First-principles data

At the r2SCAN level, intermetallic Zr5TcZn4 in P4/mmm, No. 123 shows a bulk modulus B of 124 GPa. According to r2SCAN+rVV10, MgSiAsP in Cc, No. 9 has a bulk modulus B of 73 GPa. At the r2SCAN level, intermetallic YCu4Al2 in I4/mmm, No. 139 shows a bulk modulus B of 120 GPa. According to r2SCAN, ZnGa2SiAs4 in I-42m, No. 121 has a bulk modulus B of 75 GPa. At the r2SCAN+rVV10 level, Rb2SnAs2Se6 in P-3, No. 147 shows a bulk modulus B of 28 GPa. At the r2SCAN+U level, Ca(VO)2(PO4)2 in Fdd2 shows a bulk modulus B of 124 GPa. According to r2SCAN+rVV10, tin telluride (SnTe) in Cmcm, No. 63 has a bulk modulus B of 30 GPa. In experiments on SnTe (Fm-3m), the bulk modulus is 37.8 GPa (isotropic average of measured elastic constants). At the r2SCAN level, Ni2GaO4 in Fd-3m shows a bulk modulus B of 215 GPa. At the r2SCAN level, lanthanum iridium oxide (LaIr2O6) in P-31m, No. 162 shows a bulk modulus B of 151 GPa. At the r2SCAN+rVV10 level, kesterite-type Cu2ZnGeS4 shows a bulk modulus B of 87 GPa. At the r2SCAN+rVV10 level, LiB6C in Amm2, No. 38 shows a bulk modulus B of 204 GPa. According to r2SCAN, calcium vanadium oxide (Ca3VO6) in R-3, No. 148 has a bulk modulus B of 114 GPa.